Calculated properties

crystal	symmetry	case	theory	cell volume per atom [Å³/atom]	experimental value
orthorhombic VCu3S2Te2	Cmm2, #35	-	DFT (PBEsol)	21.6	-
Mg2ZnTe3	P63/mcm	-	r2SCAN meta-GGA	27.7	-
hexagonal ordered AlTe0.5Se0.5	P-6m2, #187	-	HSE06+D3	28.4	-
AgAuIn2	Amm2	-	PET-OMat-S (machine-learned potential)	21.9	-
tetragonal Sn3Cd	I4/mmm, #139	-	r2SCAN meta-GGA	26.3	-
rhombohedral ordered CaS0.5Te0.5	R-3m, #166	-	r2SCAN meta-GGA	27.6	-
zinc-blende CdSe	F-43m, #216	+2% equibiaxial strain in (110)	DFT (PBEsol)	28.8	unstrained CdSe (P63mc): volume = 28.05 Å³/atom (diffraction)
NiVP2	P63/mmc	-	r2SCAN+rVV10	12.7	-
In2SnTeO8	Cmmm	at 4 GPa	SCAN+rVV10	12.1	-
Nb	Fddd	-0.75% biaxial strain in the (010) plane	r2SCAN meta-GGA	18.2	unstrained Nb (Im-3m): volume = 18.56 Å³/atom (diffraction)
cubic HfMnF6	Fm-3m, #225	-	HSE06 hybrid DFT	17.5	-
orthorhombic Ga4IrPdLa2	Amm2, #38	-	HSE12+SOC	20.6	-